Calculated properties

compound; symmetry; case; method; result; expt.
AgInGa4Te8; C2; -; DFT (r2SCAN); "unit-cell edge length a 8.736 Å; lattice parameter b 11.89 Å; lattice parameter c 8.742 Å; β (conventional cell) 90.25 deg"; -
Cu2ZnSnS4; I-42m; Zr substituting for Cu, 1 in 10; DFT (r2SCAN); "unit-cell edge length a 5.458 Å; lattice parameter c 11.03 Å; average nearest-neighbor distance at the 4-coordinate dopant site 2.446 Å; per-atom volume change ΔV/V_0 3.712 %"; -
BaYb2NiO5; -; (100)-cut slab, ≈7-Å-thick layer; DFT (PBEsol); "unit-cell edge length a 5.616 Å; lattice parameter b 11.08 Å; ⟨d_NN⟩ 2.110 Å; thickness d from the bottommost to the topmost atom 6.226 Å"; -
Li2CaBr4; C2/m; -; hybrid DFT (HSE06); "unit-cell edge length a 13.93 Å; lattice parameter b 4.311 Å; lattice parameter c 7.087 Å; calculated density 3.002 g/cm³; ⟨d_NN⟩ 2.566 Å; β (conventional cell) 103.8 deg"; -
monoclinic Sc3NO3; P2_1/m; -; hybrid DFT (HSE06); "unit-cell edge length a 5.947 Å; lattice parameter b 3.138 Å; lattice parameter c 8.711 Å; calculated density 4.086 g/cm³; ⟨d_NN⟩ 2.079 Å; β (conventional cell) 100.1 deg"; -
monoclinic ZrNbO4; C2/m; -; DFT (r2SCAN); "unit-cell edge length a 13.45 Å; lattice parameter b 3.885 Å; lattice parameter c 6.869 Å; calculated density 4.901 g/cm³; ⟨d_NN⟩ 1.974 Å; β (conventional cell) 110.4 deg"; -
tetragonal TiTa2Fe3; P4/mmm; substitutional Ru impurity at the Fe site (RuFe) (14-fold site), site fraction 1/12; DFT (PBEsol); "unit-cell edge length a 3.001 Å; lattice parameter c 9.038 Å; average nearest-neighbor distance at the 14-coordinate dopant site 2.786 Å; per-atom volume change ΔV/V_0 1.146 %"; -
chalcopyrite ZnSiP2; I-42d; -; DFT (r2SCAN); "unit-cell edge length a 5.375 Å; lattice parameter c 10.45 Å"; a = 5.4, c = 10.44 Å